Simulation summary

La2ScGaO6 (P4/mmm) by PBEsol -> ρ_calc 6.580 g cm⁻³, mean nearest-neighbour (NN) spacing 2.107 Å, unit-cell parameter a 3.971 Å, unit cell dimension c 7.818 Å, average Ga-site bond length (6 nearest neighbors) 1.950 Å
Si₇C (P4̄3m, No. 215), under biaxial strain of -1.5% in the (001) plane by r2SCAN -> ρ_calc 2.556 g cm⁻³, mean nearest-neighbour (NN) spacing 2.116 Å, distance from carbon to the closest atom in its first coordination shell 2.000 Å, longest C–X distance (X = first-shell neighbor) 2.000 Å, perpendicular strain ε⊥ along the (001) normal 1.024 %
Ca₃Ru₂ (P4₁32, No. 213) by PBEsol -> ρ_calc 5.027 g cm⁻³, mean nearest-neighbour (NN) spacing 2.852 Å, unit-cell parameter a 7.524 Å, average Ca-site bond length (12 nearest neighbors) 3.155 Å
rutile NbO₂ (P4₂/mnm, No. 136) by PBEsol -> ρ_calc 5.940 g cm⁻³, mean nearest-neighbour (NN) spacing 2.010 Å, unit-cell parameter a 4.918 Å, unit cell dimension c 2.887 Å, average Nb-site bond length (6 nearest neighbors) 2.042 Å; vs experiment: density = 5.9 g/cm³ (rutile type), a = 4.846, c = 3.031 Å (rutile, high-temperature form)
Li₂CaMgAsPO₈ (P3, No. 143) by PBEsol -> ρ_calc 3.405 g cm⁻³, mean nearest-neighbour (NN) spacing 1.759 Å, unit-cell parameter a 5.050 Å, unit cell dimension c 6.893 Å, average Ca-site bond length (12 nearest neighbors) 2.787 Å
rocksalt ZrC (Fm3̄m, No. 225) by PBEsol -> ρ_calc 6.725 g cm⁻³, mean nearest-neighbour (NN) spacing 2.336 Å, unit-cell parameter a 4.672 Å, average C-site bond length (6 nearest neighbors) 2.336 Å; vs experiment: density = 6.73 g/cm³ (cubic, 293 K), a = 4.686 Å (NaCl type (B1))
Se (R3̄, No. 148) by r2SCAN+D3(BJ) -> ρ_calc 4.808 g cm⁻³, mean nearest-neighbour (NN) spacing 2.368 Å, unit-cell parameter a 11.25 Å, smallest separation between any selenium atom and another atom 2.368 Å; vs experiment: density = 4.71 g/cm³ (rhombohedral Se6), a = 11.362, c = 4.429 Å (rhombohedral Se6 (cyclohexaselenium), 293 K, X-ray diffraction)
ilmenite-type LiTaO₃ by PBE -> ρ_calc 6.781 g cm⁻³, mean nearest-neighbour (NN) spacing 1.973 Å, unit-cell parameter a 5.258 Å, unit cell dimension c 14.48 Å, average Ta-site bond length (3 nearest neighbors) 1.926 Å; vs experiment: LiTaO3 (R3c): density = 7.454 g/cm³
Nb₃V₂CN₄ (R3̄m, No. 166) by LDA -> ρ_calc 7.744 g cm⁻³, mean nearest-neighbour (NN) spacing 2.115 Å, unit-cell parameter a 2.990 Å, unit cell dimension c 37.27 Å, average Nb-site bond length (6 nearest neighbors) 2.162 Å
Pb2SSe (P4/nmm) by rev-vdW-DF2 -> ρ_calc 7.808 g cm⁻³, mean nearest-neighbour (NN) spacing 2.989 Å, unit-cell parameter a 4.287 Å, unit cell dimension c 12.16 Å, average Pb-site bond length (3 nearest neighbors) 3.014 Å
alpha′-Ag3In (Pm-3m) by PBEsol -> ρ_calc 10.27 g cm⁻³, mean nearest-neighbour (NN) spacing 2.926 Å, unit-cell parameter a 4.138 Å, average Ag-site bond length (12 nearest neighbors) 2.926 Å; vs experiment: a = 4.144 Å (diffraction)
In₂AlSb₃ (I4̄m2, No. 119) by PBEsol -> ρ_calc 5.256 g cm⁻³, mean nearest-neighbour (NN) spacing 2.751 Å, unit-cell parameter a 4.525 Å, unit cell dimension c 19.19 Å, average Al-site bond length (4 nearest neighbors) 2.696 Å
Zr₂N (P4₂/mnm, No. 136) by PBE -> ρ_calc 6.710 g cm⁻³, mean nearest-neighbour (NN) spacing 2.272 Å, unit-cell parameter a 5.423 Å, unit cell dimension c 3.306 Å, average Zr-site bond length (3 nearest neighbors) 2.274 Å
cubic ZrO₂ by PBEsol -> ρ_calc 6.302 g cm⁻³, mean nearest-neighbour (NN) spacing 2.193 Å, unit-cell parameter a 5.064 Å, smallest separation between any zirconium atom and another atom 2.193 Å; vs experiment: density = 6.09 g/cm³ (cubic, approximate), a = 5.124 Å (cubic)
Cd5S2Se2Te (R3m) by PBE -> ρ_calc 5.121 g cm⁻³, mean nearest-neighbour (NN) spacing 2.636 Å, unit-cell parameter a 4.367 Å, unit cell dimension c 53.69 Å, average Cd-site bond length (4 nearest neighbors) 2.681 Å
ordered Sn₀.₇₅Ge₀.₂₅O₂ (I4̄2m, No. 121) by PBEsol -> ρ_calc 7.088 g cm⁻³, mean nearest-neighbour (NN) spacing 1.938 Å, unit-cell parameter a 4.953 Å, unit cell dimension c 10.63 Å, mean first-shell distance ⟨R⟩ for the Sn site 2.106 Å
HfSi₂GeO₈ (P1̄, No. 2) by r2SCAN -> ρ_calc 6.521 g cm⁻³, mean nearest-neighbour (NN) spacing 1.810 Å, unit-cell parameter a 4.413 Å, unit-cell parameter b 5.210 Å, unit cell dimension c 5.210 Å, average Hf-site bond length (6 nearest neighbors) 2.039 Å
HgPbSe₂ (P4/mmm, No. 123) by PBEsol -> ρ_calc 9.167 g cm⁻³, mean nearest-neighbour (NN) spacing 2.937 Å, unit-cell parameter a 4.177 Å, unit cell dimension c 5.874 Å, average Se-site bond length (6 nearest neighbors) 2.948 Å
HfSnSe₄ (P3̄m1, No. 164) by PBE+D3(BJ) -> ρ_calc 6.772 g cm⁻³, mean nearest-neighbour (NN) spacing 2.696 Å, unit-cell parameter a 3.774 Å, unit cell dimension c 12.19 Å, average Hf-site bond length (6 nearest neighbors) 2.682 Å
Mg₅ZnSe₆ (Cmmm, No. 65) by PBEsol -> ρ_calc 4.589 g cm⁻³, mean nearest-neighbour (NN) spacing 2.690 Å, unit-cell parameter a 5.423 Å, unit-cell parameter b 16.26 Å, unit cell dimension c 5.423 Å, average Se-site bond length (6 nearest neighbors) 2.711 Å
Sr₂SnTiO₆ (P4/mmm, No. 123) by r2SCAN -> ρ_calc 5.707 g cm⁻³, mean nearest-neighbour (NN) spacing 2.131 Å, unit-cell parameter a 3.999 Å, unit cell dimension c 7.966 Å, average Sn-site bond length (6 nearest neighbors) 2.019 Å
half-Heusler DyPtBi by PBE (remark: not the ground state) -> ρ_calc 12.08 g cm⁻³, mean nearest-neighbour (NN) spacing 2.935 Å, unit-cell parameter a 6.779 Å, average Dy-site bond length (4 nearest neighbors) 2.935 Å; vs experiment: a = 6.644 Å (single crystal)
Li₂ZrMoO₆ (R3, No. 146) by PBEsol -> ρ_calc 4.645 g cm⁻³, mean nearest-neighbour (NN) spacing 1.934 Å, unit-cell parameter a 5.157 Å, unit cell dimension c 13.83 Å, average Mo-site bond length (6 nearest neighbors) 1.923 Å
TiSTe (P3̄m1, No. 164) by PBE+D3(BJ) -> ρ_calc 5.166 g cm⁻³, mean nearest-neighbour (NN) spacing 2.533 Å, unit-cell parameter a 3.481 Å, unit cell dimension c 12.71 Å, average Ti-site bond length (6 nearest neighbors) 2.603 Å
ordered InGa₀.₅Al₀.₅S₃ (Cm, No. 8) by PBEsol -> ρ_calc 3.954 g cm⁻³, mean nearest-neighbour (NN) spacing 2.382 Å, unit-cell parameter a 13.06 Å, unit-cell parameter b 3.654 Å, unit cell dimension c 10.01 Å, β (conventional cell) 114.1 deg
double perovskite MgBa₂TeO₆ by PBE -> ρ_calc 6.272 g cm⁻³, mean nearest-neighbour (NN) spacing 2.169 Å, unit-cell parameter a 8.210 Å, average Ba-site bond length (12 nearest neighbors) 2.904 Å
Nb₂MoGeSi₅ (Cm, No. 8) by PBEsol -> ρ_calc 6.374 g cm⁻³, mean nearest-neighbour (NN) spacing 2.643 Å, unit-cell parameter a 8.734 Å, unit-cell parameter b 3.249 Å, unit cell dimension c 9.784 Å, β (conventional cell) 111.8 deg
ordered BaTi₀.₅Zr₀.₅O₃ (P4/mmm, No. 123) by PBEsol -> ρ_calc 6.227 g cm⁻³, mean nearest-neighbour (NN) spacing 2.178 Å, unit-cell parameter a 5.756 Å, unit cell dimension c 4.103 Å, average Ti-site bond length (6 nearest neighbors) 2.000 Å
Sc₃GaO₆ (R32, No. 155), ordered R32 structure with 38% unlike-atom pairs by PBE -> ρ_calc 4.339 g cm⁻³, mean nearest-neighbour (NN) spacing 2.035 Å, unit-cell parameter a 5.293 Å, unit cell dimension c 28.45 Å
SbVP₂I₂ (P6̄m2, No. 187) by PBE+D3(BJ) -> ρ_calc 5.437 g cm⁻³, mean nearest-neighbour (NN) spacing 2.709 Å, unit-cell parameter a 3.700 Å, unit cell dimension c 12.58 Å, average I-site bond length (3 nearest neighbors) 3.148 Å
Sc₃Si₆N₁₁ (P4bm, No. 100) by PBEsol -> ρ_calc 3.357 g cm⁻³, mean nearest-neighbour (NN) spacing 1.781 Å, unit-cell parameter a 9.696 Å, unit cell dimension c 4.814 Å, mean first-shell distance ⟨R⟩ for the Sc site 2.329 Å
Bi₂YAlO₆ (P4/mmm, No. 123) by PBE -> ρ_calc 7.666 g cm⁻³, mean nearest-neighbour (NN) spacing 2.121 Å, unit-cell parameter a 4.148 Å, unit cell dimension c 7.928 Å, average Y-site bond length (6 nearest neighbors) 2.115 Å